barium copper selenide (BaCu₂Se₂) in Pnma was studied in DFT (r2SCAN), where its volume equals 21.6 Å³/atom. As measured, it has a volume of 21.75 Å³/atom (diffraction).
orthorhombic germanium monosulfide in Pnma was studied in r2SCAN+rVV10, where its volume equals 21.0 Å³/atom. When it is measured, the volume is 20.48 Å³/atom (diffraction).